First-principles data

| formula | space group | theory | calculated band gap [eV] | lab value |
|---|---|---|---|---|
| SiGe | P3m1, No. 156 | HSE06@PBE | 1.1 | Si0.5Ge0.5 (alloy, amorphous): optical gap = 1.45 eV (film, hydrogenated a-Si,Ge:H, about 50 at.% Ge, glow discharge, Tauc plot) |
| α-silicon nitride | - | HSE06@PBE | 6.1 | optical gap = 5.6 eV (powder, diffuse reflectance edge) |